Computed values

TiSeTe, isolated sheet by r2SCAN (remark: doubtful) => CBM depth below vacuum 5.11 eV
ZnCdEuP2 in P3m1, +3% biaxial (11-20) strain at constant perpendicular cell length by PBEsol => mean nearest-neighbour (NN) spacing 2.632 Å, min. Zn–1NN distance 2.512 Å, distance from zinc to the furthest atom in its first coordination sphere 2.804 Å
fluorite-type SrCl2 in Fm-3m, -2% biaxial strain in the (001) plane by CHGNet 0.3.0 (machine-learned potential) => strain energy per atom 4.886 meV per atom, mean biaxial stress (tension positive) -1.386 GPa
NbFePb2O6 in Pmm2, AFM stacking of FM (001) layers by HSEsol => computed band gap Eg 2.13 eV; vs experiment: PbFe0.5Nb0.5O3 (perovskite, Cm): band gap = 2.67 eV (ceramic)